DFT-PBEsol run on Co2B [Fddd], spins ferromagnetic finished: density of states within about 0.4 eV of the Fermi energy = 1.012 states/eV per atom, near-EF spin polarization = -42.41 %, maximum atom-resolved spin moment = 0.994 μ_B [experiment: Co2B (tetragonal I4/mcm): ordered moment 0.76 μB (for Co, magnetization)]
DFT-HSE06 run on orthorhombic nickel vanadium germanide (Ni4V2Ge5) [Ibam, no. 72], uniaxial ε_[100] = +2%, ε⊥ = 0 finished: density of states within about 0.4 eV of the Fermi energy = 0.428 states/eV per atom